Calculated properties

Ba3SrGe2Te8 (Pm, #6) | PET-OMat-S (machine-learned potential) (remark: without LO-TO splitting) | highest optical phonon frequency at Γ: 227 cm^-1
Sb4Se3 (R-3m, #166), uniaxially strained by -1% along [1-100] | HSE06+D3(BJ) | calculated E_g: 0.00 eV
GaAl2N3 (P-3m1), +2.4% shear strain between [0001] and [1-100] | rMS-RPBEl | calculated E_g: 2.89 eV [observed: GaAl2N3 (alloy, P63mc): band gap = 4.87 eV (film, optical transmittance and reflectance)]
LaYGe2 (Amm2, #38) | SevenNet-l3i5 (machine-learned potential) | min. optical phonon freq. at Γ (imag. as negative): 67.00 cm^-1
Ti4WRu3 (P4/mmm) | r²SCAN (remark: without LO-TO splitting) | highest optical phonon frequency at Γ: 370 cm^-1
1T-TiS2, uniaxially strained by -2% along [11-20] | HSE06+D3(BJ) | min. optical phonon freq. at Γ (imag. as negative): 141.8 cm^-1
LaAgOSe (P4/nmm, #129), +2% [001] uniaxial strain, lateral dimensions fixed | HSE06 | min. optical phonon freq. at Γ (imag. as negative): 39.20 cm^-1
CsRbCa2As2 (P4mm) | r²SCAN | formation energy per atom: -1.06 eV per atom
ScCuOTe (P4/nmm, #129) | HSE06 | calculated E_g: 1.29 eV
Cr3Si-type Nb3Pt | r²SCAN | ν (Hill average): 0.317 | longitudinal wave speed c_L in a polycrystal: 5.451 km s⁻¹ | shear sound speed (polycrystalline): 2.821 km s⁻¹ | elastic Debye temperature θ_D: 363.9 K
Pd4AuSn (C2/m, #12), uniaxially strained by -1.5% along [001] | r²SCAN | min. optical phonon freq. at Γ (imag. as negative): 92.59 cm^-1
SrRuIrSi2 (I-4m2) | LDA | density of states N(E) averaged over approximately E_F ± 0.2 eV: 0.436 states/eV per atom
delafossite ScCuO2 (R-3m, #166), uniaxially strained by -1.6% along [1-100] | r²SCAN (remark: without LO-TO splitting) | highest optical phonon frequency at Γ: 703 cm^-1
HfZrSi4C6 (Cm) | PBEsol | hole conductivity effective mass (directional harmonic mean): 0.862 m0 | Hill shear modulus: 63.13 GPa | isotropic Young's modulus in the Voigt–Reuss–Hill (VRH) scheme: 170.4 GPa | largest normal-mode wavenumber at the simulation cell's Brillouin-zone center: 790.1 cm^-1 | HfSi2C3–ZrSi2C3 mixing energy (Imm2 endmembers as reference): 0.354 meV atom⁻¹ | ν (Hill average): 0.349
CsKAgF5 (Pmmm) | PBEsol | density of states N(E) averaged over approximately E_F ± 0.4 eV: 0.437 states/eV per atom | largest normal-mode wavenumber at the simulation cell's Brillouin-zone center: 497.2 cm^-1
CaZn (Cmcm, #63) | MACE-MPA-0 (machine-learned potential) | min. optical phonon freq. at Γ (imag. as negative): 99.83 cm^-1
cubic CdO2 (Pa-3) | PBEsol | min. optical phonon freq. at Γ (imag. as negative): 78.95 cm^-1
In3Al2GaP5Bi (Cm, #8) | r²SCAN | average distance d_avg from Al to the 4 nearest atoms: 2.462 angstrom | average distance d_avg from Ga to the 4 nearest atoms: 2.496 angstrom
BaSrMg (F-43m) | PBEsol | min. optical phonon freq. at Γ (imag. as negative): 84.53 cm^-1 | mean free path l_e of conduction electrons at 300 K: 2.956 nm
WCu2 (I4/mmm, #139) | HSE06 | V/N: 13.2 Å3/atom
CsKAuP (P21/m), at 4 GPa | PBEsol (remark: doubtful) | mean clamped-ion dielectric constant: 8.888 | directionally averaged long-wavelength refractive index: 2.981
In3BiPt (Cm) | PBEsol | V/N: 26.1 Å3/atom
AlB2N3 (I-4m2), +2.25% biaxial strain in the (110) plane, other dimensions held | PBEsol+D3(BJ) | ΔE vs. the undeformed cell: 16.04 meV atom⁻¹ | mean biaxial stress (tension positive): 15.11 GPa
Cd2SSe (I-42d, #122) | GW (G0W0 from r2SCAN) | calculated direct band gap: 1.834 eV